Compound  Symmetry  System  Theory  Remark  Result  measured
La2HfZrPt2  C2/c  -  MVS  -  DOS within ~0.4 eV of EF 0.836 states/eV per atom  -
MgPtPdAl  F-43m  (110) surface, 17.4 Å film  HSE06 hybrid DFT  -  calculated band gap 0.00 eV  -
zircon-type ScVO4  I41/amd  Fe substituting for V, 25% Fe  TASK  doubtful  calculated largest energy gap near the Fermi level 0.625 eV  undoped ScVO4 (I41/amd): optical gap = 3.49 eV (77 K, lowest band of the luminescence excitation spectrum)
hexagonal SnGe2C  No. 187  V_C (q = 0), 32-site supercell  r2SCAN meta-GGA  -  calculated energy gap between occupied and unoccupied states 0.000 eV  -
triclinic SnSi6CGe6  No. 1  V_Ge (q = 0) (site 6 of 6), 28-site supercell  HISS  -  DOS within ~0.4 eV of EF 0.144 states/eV per atom  -
monoclinic KTlTe5  No. 8  Te_i (q = 0), 28-site supercell  r2SCAN meta-GGA  doubtful  DOS within ~0.4 eV of EF 0.223 states/eV per atom  -
rhombohedral Ca2IrRh3  No. 166  V_Ir (q = 0), 24-site supercell  r²SCAN-L  doubtful: the average over energy may be far from the value at the Fermi level itself, and can even change the other way  DOS within ~0.4 eV of EF 0.970 states/eV per atom  -
Sc3Pt7Si4  P-1  Hf substituting for Sc (16-fold site), 1 in 6  r²SCAN+rVV10+SOC  -  DOS within ~0.4 eV of EF 0.446 states/eV per atom  -
monoclinic GaAlPSb(010)  No. 8  10.2 Å thick film  mBEEF  -  EA 4.03 eV  -
orthorhombic Au3Cu5  No. 65  -  EAM (force field)  -  atomic volume 13.9 A^3/atom  -
monoclinic Ca2Fe2Ge2N(010)  No. 12  9.8 Å thick film  GGA-PBEsol  -  specific surface energy 1.68 J/m2  -
monoclinic RbKScSbTe4  No. 10  -  DFT-LDA  doubtful  electron effective mass 0.19 m_0  -